MgAsP (space group I2₁2₁2₁), 1:1 superlattice by DFT-HSE06 -> Voigt–Reuss–Hill shear modulus 22.68 GPa, Young's modulus (Voigt–Reuss–Hill average) 58.18 GPa, isotropic Poisson ratio (VRH) 0.283, longitudinal acoustic velocity (polycrystalline average) 4.851 km s⁻¹, shear sound speed (polycrystalline) 2.670 km s⁻¹, θ_D from the mean sound velocity 313.1 K
MnCo₃ (space group P4/mmm) by BLYP -> DOS within ~0.4 eV of E_F 1.281 states/eV per atom, DOS spin polarization near E_F -23.18 %, largest on-site spin moment 2.911 Bohr magnetons [measured: Co0.75Mn0.25 (alloy, Fm-3m): ordered moment 0.6 μB (for Co, average moment)]
TiNi₂Pt₂ (space group P2/m), 1:1 superlattice by DFT (LDA) -> DOS within ~0.4 eV of E_F 1.405 states/eV per atom, DOS spin polarization near E_F -13.58 %, largest on-site spin moment 0.398 Bohr magnetons
ordered PdAl₀.₅Ga₀.₅ (space group P4/mmm), 1:1 superlattice by TM -> computed electronic band gap 0.00 eV
BaRh₃Pb₂ (space group P6/mmm) by PBEsol+SOC -> computed electronic band gap 0.00 eV
HfTaMn₂ (space group P4/mmm) by DFT-r2SCAN -> V/N 14.8 Å^3/atom
Sc₂ZnSe (space group Cmcm) by DFT-PBEsol -> DOS within ~0.4 eV of E_F 0.681 states/eV per atom
ordered CuAl₀.₅Ga₀.₅O₂ (space group P6̄m2), 2:2 superlattice by DFT-r2SCAN -> V/N 10.4 Å^3/atom
FeCoZnSi (space group Pmma), 2:2 superlattice by MS1 (remark: doubtful: it includes the strain energy of another functional's geometry) -> E_form -0.22 eV/atom
2H-WTe₂ by DFT-r2SCAN (remark: doubtful: it includes the strain energy of another functional's geometry) -> E_form -0.11 eV/atom [measured: WTe2 (Pmn21): formation enthalpy -38 kJ/mol (single crystal, 298.15 K, fluorine combustion calorimetry)]
AgAuC₂O₆ (space group R3̄), 1:1 superlattice by rSCAN (remark: doubtful: the average over energy may be far from the value at the Fermi level itself, and can even change the other way) -> DOS within ~0.4 eV of E_F 0.493 states/eV per atom
HgGeBi2 (space group I-42d) by OFR2 -> DOS within ~0.4 eV of E_F 0.248 states/eV per atom